First-principles data

Crystal, Symmetry, Case, Method, Remark, Result, experiment
Y2O2IBr, C2/m, -, MACE-MPA-0+D3(BJ) (machine-learned potential), -, cell volume per atom 22.3 Å³ per atom, -
Ni2C, No. 58, -, GGA-PBEsol, -, cell volume per atom 9.2 Å³ per atom, -
chalcopyrite ZnGeP2, No. 122, -0.5% biaxial strain in the (110) plane, HSE, -, cell volume per atom 20.0 Å³ per atom, unstrained ZnGeP2 (I-42d): volume = 20.05 Å³/atom (diffraction)
HfZrAl, Pm, -, WC, -, DOS within ~0.4 eV of E_F 0.795 states/eV per atom, -
half-Heusler TiNiGe, -, -, r²SCAN, -, Voigt-Reuss-Hill Poisson ratio ν_VRH 0.254; longitudinal acoustic velocity (polycrystalline average) 6.525 km s⁻¹; shear sound speed (polycrystalline) 3.746 km s⁻¹; Debye temperature Θ_D from the average sound velocity 504.6 K, -
Ti4Bi2Sb5As, No. 38, -, PET-MAD-S 1.6 (machine-learned potential), -, bulk elastic modulus 83 GPa, -
Ta2VC, No. 194, -, r²SCAN, -, formation energy per atom -0.27 eV per atom, -
CaSc2O4, No. 227, -, GGA-PBEsol, -, direction-averaged hole mass m_h (harmonic mean) 1.516 mₑ; G_Hill 50.77 GPa; VRH-averaged elastic modulus E 136.3 GPa; elastic tensor component C11 181.6 GPa; elastic tensor component C12 124.9 GPa, -
Ni2AuAg, Fm-3m, -, PBEsol+DMFT, -, maximum long-time d-shell magnetic moment in the paramagnetic phase 0.429 Bohr magnetons; maximum short-time (τ = 0) d-shell moment 1.010 Bohr magnetons; quasiparticle mass enhancement 2.900, -
Ba2IrBiO6, No. 2, -, optB86b-vdW, doubtful: it includes the strain energy of another functional's geometry, formation energy per atom -1.96 eV per atom, -
Y2Ir2Zn, No. 71, -, r²SCAN, -, formation energy per atom -0.85 eV per atom, -
Cs2NaTaTe2Se2, No. 5, -, GGA-PBEsol, -, bulk elastic modulus 13 GPa, -
Ag5Cu, No. 47, -, HSE, -, formation energy per atom 0.04 eV per atom, -
CsPbCO3F, No. 187, -, r²SCAN, -, minimum optical phonon frequency ω_min at the Γ point (imaginary modes negative) -97.45 cm⁻¹; average ε_∞ 3.157; zero-frequency electronic refractive index (directional average) 1.777; linear birefringence (e-ray index minus o-ray index) -0.139, -
Sn3Ge4S3Se4, R3m, -, SevenNet-l3i5 (machine-learned potential), -, bulk elastic modulus 34 GPa, -
AgNO3, R-3c, -, G0W0+BSE, -, binding energy of the lowest zero-momentum exciton 1.944 eV; lowest dipole-allowed exciton energy 4.817 eV; 589 nm refractive index with excitonic contributions included 1.728, AgNO3 (Pbca): refractive index = 1.744 (293 K)